1. CrFeMgO4 in Imma: r2SCAN+U+rVV10 calculated bandgap energy 1.6 eV
2. SnGe3Te4 in Pm-3m: HSE06 calculated bandgap energy 0.0 eV
3. In2Zn3O6 in P1: HSE06 calculated bandgap energy 2.4 eV; vs observed: In2Zn3O6 (lamellar, wurtzite-type ZnO slabs interspersed with InO3 lamella, R-3m): band gap = 2.6 eV
4. In3AgAs2Te2 in P-4m2: HSE06 calculated bandgap energy 0.4 eV
5. CoFe2O4 (cobalt ferrite) in Imma: r2SCAN+U calculated bandgap energy 1.4 eV
6. B1 manganese(II) oxide: HSE06 calculated bandgap energy 2.9 eV; vs observed: band gap = 4.1 eV (powder, O K-edge x-ray emission and absorption)
7. BaLi2SiTe4 in I-42m: HSE06 calculated bandgap energy 1.4 eV
8. Y2SrF8 in C2/m: HSE06 calculated bandgap energy 9.4 eV